DFT results

## orthorhombic AgTaWO6 (Ima2, #46)
DFT-r2SCAN results
volume per atom: 15.4 Å³/atom

## orthorhombic MgIr6Ga5 (Cmmm, #65)
DFT-r2SCAN results
volume per atom: 13.9 Å³/atom

## rhombohedral ZnInGaO4 (R3m, #160)
DFT-r2SCAN results
volume per atom: 11.7 Å³/atom

## Sr16Y7ScTa8O48 (I4/m)
DFT-r2SCAN results
volume per atom: 14.0 Å³/atom

## orthorhombic Pt15MoSe16 (Fmm2, #42)
DFT-r2SCAN results
volume per atom: 21.8 Å³/atom

## CuAu-ordered In0.5Ga0.5Sb
r2SCANh results
volume per atom: 31.7 Å³/atom

## orthorhombic MgB2C2 (Pnnm, #58)
r2SCAN+rVV10 results
volume per atom: 9.1 Å³/atom

## tetragonal Sr2RuNbO6 (P4/mbm, #127)
DFT-r2SCAN results
volume per atom: 12.6 Å³/atom

## hexagonal Ti3PbC2 (P6_3/mmc, #194), no spin
DFT-r2SCAN results
volume per atom: 13.7 Å³/atom

## triclinic Ba16HfSn7S32 (P1, #1)
r2SCAN+rVV10 results
volume per atom: 28.7 Å³/atom

## Rh3Sn4 (Pnma)
DFT-r2SCAN results
volume per atom: 19.4 Å³/atom

## orthorhombic EuMgPd (Pnma, #62)
BEEF-vdW results
volume per atom: 24.6 Å³/atom
observed: volume 23.96 Å³/atom (diffraction)

## monoclinic Li2In2GeSe6 (Cc, #9)
DFT-r2SCAN results
volume per atom: 26.5 Å³/atom
observed: volume 25.68 Å³/atom (296 K, diffraction)

## monoclinic Ga3AsTe3 (Cm, #8)
r2SCAN+rVV10 results
volume per atom: 28.3 Å³/atom

## monoclinic NiSi3 (P2_1/m, #11)
DFT-r2SCAN results
volume per atom: 14.0 Å³/atom

## tetragonal Cu2AlBS4 (I-4, #82)
DFT-r2SCAN results
volume per atom: 16.1 Å³/atom

## monoclinic La2IrO6 (P2_1/c, #14)
DFT-PBEsol results
volume per atom: 14.2 Å³/atom

## trigonal Ca3Ag2Zn2P4 (P-3m1, #164)
r2SCAN+rVV10 results
volume per atom: 20.0 Å³/atom

## hexagonal Ti4AlC3 (P6_3/mmc, #194)
DFT (LDA) results
volume per atom: 11.5 Å³/atom

## LaNiGe2 (Cmcm)
DFT-r2SCAN results
volume per atom: 19.3 Å³/atom

## VMoB2 (Amm2)
DFT-r2SCAN results
volume per atom: 9.7 Å³/atom

## orthorhombic Sr2Sn (Pnma, #62)
HSE06+D3 results
volume per atom: 35.4 Å³/atom
observed: volume 37.94 Å³/atom (diffraction)

## monoclinic Ca8MgZnFe6Si16O48 (C2, #5)
r2SCAN+U results
volume per atom: 11.2 Å³/atom

## hexagonal Lu2TlC (P6_3/mmc, #194)
DFT-r2SCAN results
volume per atom: 21.0 Å³/atom

## tetragonal TaVO4 (I4_1md, #109)
DFT-r2SCAN results
volume per atom: 11.0 Å³/atom

## rhombohedral GaSn2Bi (R3m, #160)
DFT-r2SCAN results
volume per atom: 33.9 Å³/atom

## monoclinic Ca3La2Ag3VF18 (Pm, #6)
DFT-r2SCAN results
volume per atom: 13.5 Å³/atom

## monoclinic LiVO3 (P2_1/c, #14)
r2SCAN+rVV10 results
volume per atom: 11.4 Å³/atom

## orthorhombic LiNi4Zn3 (Pmmm, #47)
DFT-r2SCAN results
volume per atom: 11.3 Å³/atom

## monoclinic PbMg4Ti5O16 (Cm, #8)
r2SCANh results
volume per atom: 11.2 Å³/atom

## triclinic Ba7PdAl16O32 (P1, #1)
r2SCAN0 results
volume per atom: 14.6 Å³/atom

## triclinic Mg15SnGe8Si8N32 (P1, #1)
r2SCANh results
volume per atom: 11.2 Å³/atom